| compound | symmetry | case | method | remark | top optical phonon [cm-1] | lab value |
|---|---|---|---|---|---|---|
| SrFCl | P63/mmc | on the lattice of SrFBr | SevenNet-l3i5 (machine-learned potential) | without LO-TO splitting | 269 | - |
| ordered CdS0.5Se0.5 | P3m1, no. 156 | (11-20) in-plane biaxial strain of +3%, no out-of-plane cell relaxation | Stillinger-Weber (force field) | without LO-TO splitting | 347 | - |
| Na2LaLuS4 | C2/m, no. 12 | - | MACE-MPA-0 (machine-learned potential) | without LO-TO splitting | 265 | - |
| CsCaIBr2 | P4/mmm, no. 123 | - | PET-OMAD-S (machine-learned potential) | without LO-TO splitting | 202 | - |
| ZrGeO4 | P-4m2 | - | MACE-MPA-0+D3(BJ) (machine-learned potential) | without LO-TO splitting | 683 | ZrGeO4 (I41/a): highest zone-centre phonon 802 cm⁻¹ (powder, Raman spectroscopy) |
| Cr2Tl | I4/mmm, no. 139 | (001) biaxial strain, ε = -3% | PET-MAD-S 1.6 (machine-learned potential) | without LO-TO splitting | 229 | - |
| ZrTaC2 | P4/mmm, no. 123 | strained +2.25% in shear between [001] and [110] | PBEsol | without LO-TO splitting | 640 | - |
| LiBr | I4/mmm | - | rev-vdW-DF2 | without LO-TO splitting | 257 | LiBr (Fm-3m): highest zone-centre phonon 170 cm⁻¹ (film, far-infrared transmission) |
| matlockite-type BaFCl | - | - | SevenNet-l3i5 (machine-learned potential) | without LO-TO splitting | 266 | - |
| Pb5CdTe6 | C2/m | +4.5% uniaxial strain along [010], other dimensions held | PBE | without LO-TO splitting | 110 | - |
| Pb2FeH6 | Fm-3m | - | MACE-MPA-0 (machine-learned potential) | without LO-TO splitting | 1642 | - |
| ZrWC2 | R-3m, no. 166 | - | MACE-MPA-0 (machine-learned potential) | without LO-TO splitting | 630 | - |